Simulation summary

Compound  Space group  System  Functional  Volume [Å³ per atom]  experimental value
cubic V  Im3̄m, cubic  P = 5 GPa  EAM (force field)  13.5  V (Im-3m) at ambient pressure: volume = 13.86 Å³/atom (diffraction)
orthorhombic FeCoNi₂  Pmmm, orthorhombic  biaxial ε∥ = -3%, (001) plane  GGA-PBEsol  10.2  -
cubic In₂Cu  Fm3̄m, cubic  +0.8% axial strain in the [001] direction  GGA-PBEsol  20.5  -
cubic SrRuO₃  -  P = 10 GPa  MACE-MPA-0 (machine-learned potential)  12.0  SrRuO3 (Pnma) at ambient pressure: volume = 12.08 Å³/atom (diffraction)